DFT results

Task: estimate the DFT (PBEsol) result for SrNi<sub>2</sub>Ga<sub>2</sub> in I4/mmm, No. 139.
Answer: calculated band gap E<sub>g</sub> 0.0 eV

Q: What does r2SCAN+SOC give for Hf<sub>3</sub>TaS<sub>2</sub>Se<sub>6</sub> in P2/m, No. 10?
A: The calculated band gap E<sub>g</sub> is 0.0 eV.

Q: What does hybrid DFT (HSE06) give for a (001) film of LaPd<sub>4</sub>Sn<sub>6</sub> (about 10 Å thick (on the ordered crystal's own axes), with In for the outermost Sn)?
A: The calculated band gap E<sub>g</sub> is 0.0 eV.

Task: estimate the hybrid DFT (HSE06) result for La<sub>2</sub>Cu<sub>2</sub>SO<sub>3</sub> in R-3m, No. 166.
Answer: calculated band gap E<sub>g</sub> 3.5 eV

Q: What does hybrid DFT (HSE06) give for the (110) YbB<sub>6</sub> surface in Pm-3m, No. 221 (14.5 Å film) (remark: 4f levels left out)?
A: The calculated band gap E<sub>g</sub> is 0.0 eV.
When bulk YbB6 (Pm-3m) is measured, the band gap is 0.3 eV (approximate, between B 2p valence and Yb 5d conduction states).

Task: estimate the DFT (r2SCAN) result for K<sub>2</sub>PdS<sub>2</sub> in Immm, No. 71.
Answer: calculated band gap E<sub>g</sub> 1.3 eV

Q: What does hybrid DFT (HSE06) give for the (110) SrMg<sub>2</sub>Au surface in Cmcm, No. 63 (8.2 Å film)?
A: The calculated band gap E<sub>g</sub> is 0.0 eV.

Q: What does hybrid DFT (HSE06) give for the (110) Cu<sub>8</sub>Sb surface in I4/mmm, No. 139 (11.0 Å film)?
A: The calculated band gap E<sub>g</sub> is 0.0 eV.

Task: estimate the HSEsol result for Ti<sub>2</sub>Al in Pnma, No. 62.
Answer: calculated band gap E<sub>g</sub> 0.0 eV

Q: What does DFT (PBEsol) give for the (11-20) surface of K3LaBr6 in R-3 (12.4 Å film)?
A: The calculated band gap E<sub>g</sub> is 3.1 eV.

Q: What does hybrid DFT (HSE06) give for the (110) Ca<sub>3</sub>Al<sub>2</sub>Ge<sub>4</sub> surface in C2/m, No. 12 (15.4 Å film)?
A: The calculated band gap E<sub>g</sub> is 0.0 eV.

Task: estimate the hybrid DFT (HSE06) result for a (010)-oriented surface of imiterite (Ag<sub>2</sub>HgS<sub>2</sub>) in P2<sub>1</sub>/c, No. 14 (11.8 Å film).
Answer: calculated band gap E<sub>g</sub> 1.7 eV

Task: estimate the hybrid DFT (HSE06) result for the (100) FeCo<sub>5</sub>Zn<sub>2</sub> surface in I4/mmm, No. 139 (3.9 Å film).
Answer: calculated band gap E<sub>g</sub> 0.0 eV

Task: estimate the hybrid DFT (HSE06) result for Ag<sub>3</sub>Cu<sub>2</sub> in I4/mmm, No. 139.
Answer: calculated band gap E<sub>g</sub> 0.0 eV

Q: What does HISS give for the (11-20) Pd<sub>2</sub>Cu<sub>7</sub> surface in P-31m, No. 162 (4.5 Å film)?
A: The calculated band gap E<sub>g</sub> is 0.0 eV.

Task: estimate the hybrid DFT (HSE06) result for ordered CaPbTe<sub>1.5</sub>S<sub>0.5</sub> in I4/mmm, No. 139.
Answer: calculated band gap E<sub>g</sub> 1.4 eV

Q: What does DFT-LDA give for BaTiSe<sub>3</sub> in P3m1, No. 156?
A: The calculated band gap E<sub>g</sub> is 0.5 eV.
Measurements on BaTiSe3 (P31c) find a band gap of 0.2 eV (lowest absorption edge in polarised infrared transmission).

Q: What does WC give for the (10-10) Ta<sub>2</sub>RuN<sub>3</sub> surface in P-62m, No. 189 (8.9 Å film)?
A: The calculated band gap E<sub>g</sub> is 0.0 eV.

Task: estimate the WC result for the (10-11) Ag<sub>2</sub>Al<sub>3</sub> surface in R-3m, No. 166 (7.6 Å film).
Answer: calculated band gap E<sub>g</sub> 0.0 eV

Q: What does hybrid DFT (HSE06) give for a (110) film of Sc2ZnGa (about 9 Å thick)?
A: The calculated band gap E<sub>g</sub> is 0.0 eV.

Q: What does AM05 give for the (010) TiGeN<sub>2</sub>O surface in Cc, No. 9 (9.0 Å film)?
A: The calculated band gap E<sub>g</sub> is 1.9 eV.

Q: What does hybrid DFT (HSE06) give for the (11-20) BaCeN<sub>2</sub> surface in P6<sub>3</sub>/mmc, No. 194 (5.5 Å film)?
A: The calculated band gap E<sub>g</sub> is 0.9 eV.

Task: estimate the hybrid DFT (HSE06) result for the (110) HfPd<sub>5</sub>In<sub>4</sub> surface in P4/mmm, No. 123 (9.4 Å film).
Answer: calculated band gap E<sub>g</sub> 0.0 eV

Q: What does DFT (r2SCAN) give for the (100) Ti<sub>2</sub>Au<sub>3</sub> surface in P4/nmm, No. 129 (8.4 Å film)?
A: The calculated band gap E<sub>g</sub> is 0.0 eV.

Task: estimate the hybrid DFT (HSE06) result for Ba<sub>2</sub>SrAu<sub>3</sub>In<sub>9</sub> in Fmm2, No. 42.
Answer: calculated band gap E<sub>g</sub> 0.0 eV

Task: estimate the mBEEF result for the (111) L12 NbRh<sub>3</sub> surface (8.9 Å film).
Answer: calculated band gap E<sub>g</sub> 0.0 eV

Task: estimate the hybrid DFT (HSE06) result for BaOsF6 in R-3m.
Answer: calculated band gap E<sub>g</sub> 2.2 eV

Task: estimate the hybrid DFT (HSE06) result for a (100) film of CaRuP (about 12 Å thick (on the ordered crystal's own axes)).
Answer: calculated band gap E<sub>g</sub> 0.0 eV

Q: What does r2SCAN+D3(BJ)-ATM give for CuSn<sub>2</sub>GaO<sub>4</sub> in C2/m, No. 12?
A: The calculated band gap E<sub>g</sub> is 1.0 eV.

Task: estimate the LAK result for ordered In<sub>0.5</sub>Al<sub>0.5</sub>Bi in I-42d, No. 122.
Answer: calculated band gap E<sub>g</sub> 0.0 eV

Q: What does GAM give for Ba<sub>2</sub>SrAl<sub>2</sub>As<sub>4</sub> in C2/m, No. 12?
A: The calculated band gap E<sub>g</sub> is 0.3 eV.

Q: What does hybrid DFT (HSE06) give for the (101) SrGa<sub>6</sub> surface in P4/nbm, No. 125 (4.8 Å film)?
A: The calculated band gap E<sub>g</sub> is 0.0 eV.